When skutterudite CeFe4P12 is calculated with revTPSS, the bulk modulus B is 171 GPa. Measurements on it find a bulk modulus of 162 GPa (filled skutterudite, high-pressure X-ray diffraction).
When Os in P63/mmc is calculated with DFT-PBEsol, the bulk modulus B is 435 GPa. Experimentally, it has a bulk modulus of 426 GPa.
We ran optB86b-vdW on H-phase Ti2CS and found that its bulk modulus B is 188 GPa. In the lab, it shows a bulk modulus of 191 GPa (powder, synchrotron X-ray diffraction in a diamond anvil cell to 47 GPa).
We ran RPBE on alpha-Mg3Bi2 in P-3m1 and found that its bulk modulus B is 34 GPa. In experiments on Mg3Bi2 (P-3m1), the bulk modulus is 37 GPa (trigonal CaAl2Si2-type, 300 K, equation of state fit to powder XRD).